compound & space group & theory & calculated E$_{gap}$ [eV] & measured \\
\hline
SrNb$_2$O$_6$ & Pbam, orthorhombic & PBEsol & 2.63 & SrNb2O6 (P21/c): band gap = 4.18 eV (powder, UV-vis diffuse reflectance absorption edge) \\